Computed values

We ran DFT (LDA) on monoclinic Ru2Co4NiPt (#10) and found that its near-Fermi-level density of states (DOS, window half-width ≈ 0.2 eV) is 1.604 states/eV per atom, its spin polarization near the Fermi level is -12.11 % and its largest atomic spin magnetic moment is 1.513 μB.
We ran PBE+D3(BJ) on an atomically thin sheet of InSe (biaxially strained in plane by +3%) (remark: without LO-TO splitting) and found that its ω_max(Γ) is 214 cm⁻¹.
We ran DFT (LDA) on AlN (+2% [11-20] uniaxial strain, lateral dimensions fixed) (remark: without LO-TO splitting) and found that its ω_max(Γ) is 718 cm⁻¹. In experiments on AlN (F-43m), the highest zone-centre phonon is 646 cm⁻¹ (film, infrared spectroscopic ellipsometry).
When rhombohedral RbBiF6 (#148) is calculated with SevenNet-l3i5 (machine-learned potential), the formation enthalpy is -2.26 eV/atom.
When an atomically thin sheet of CuNi2I6 is calculated with hybrid DFT (HSE06) (remark: doubtful: the k-mesh, or the interpolation on it, may be too coarse), the largest atomic spin magnetic moment is 1.453 μB.
We ran DFT (PBE) on Si3C2 (Imm2) (at 20 GPa) and found that its longest Si–X distance (X = first-shell neighbor) is 2.750 Å and its (V − V_0)/V_0 is -12.82 %.
We ran WC on a sheet of SiTe2 and found that its near-Fermi-level density of states (DOS, window half-width ≈ 0.2 eV) is 0.451 states/eV per atom.
When tetragonal Hf2ZrTiSe8 (#121) is calculated with TASK (remark: doubtful), the average electron effective mass is 1.96 mₑ.